## SnSiGe2 in Pmm2
LDA results
volume: 19.6 Å³ per atom

## Cr2S2O9 in Fdd2
PBE+U results
volume: 13.7 Å³ per atom

## NiPO3 in R3m
AM05 results
volume: 11.4 Å³ per atom

## Al1 Cu7 in R-3m, -2.4% equibiaxial strain in (11-20)
EAM (force field) results
volume: 11.9 Å³ per atom

## Au1 Pb4 Pd1 in I422, -1.2% equibiaxial strain in (001)
PET-MAD-S 1.6 (machine-learned potential) results
volume: 24.7 Å³ per atom

## MoCrS4 in P-6m2, +1.2% biaxial strain in the (0001) plane
LDA results
volume: 16.2 Å³ per atom

## Cl1 Cu1 Ga1 P1 in R3m
PET-MAD-S 1.6 (machine-learned potential) results
volume: 20.2 Å³ per atom

## InGaAlP3 in P3m1, +2% biaxial strain in the (0001) plane
PBEsol results
volume: 22.6 Å³ per atom

## NaCl-type MgSe
AM05 results
volume: 20.3 Å³ per atom

## Ga3 In2 P5 in R3m, at a pressure of 2 GPa
GFN1-xTB (tight binding) results
volume: 23.1 Å³ per atom

## Cl6 La1 Pr1 in P-6
PET-OMat-S (machine-learned potential) results
volume: 27.0 Å³ per atom

## HgMgSeTe in R3m
SevenNet-l3i5+D3(BJ) (machine-learned potential) results
volume: 31.0 Å³ per atom

## Ag3BiO3 in R3c
PBEsol results
volume: 16.2 Å³ per atom
lab value: Ag3BiO3 (I41): volume = 15.83 Å³/atom (diffraction)

## Ge3 N8 Si3 in R3
PET-OMat-S+D3(BJ) (machine-learned potential) results
volume: 10.5 Å³ per atom

## Bi1 S2 Sb3 Te4 in Cm, +1.6% uniaxial strain parallel to [100]
PBE+D3(BJ) results
volume: 29.4 Å³ per atom

## FeNi4 in C2/m, +0.8% uniaxial strain along [100]
PBE results
volume: 11.1 Å³ per atom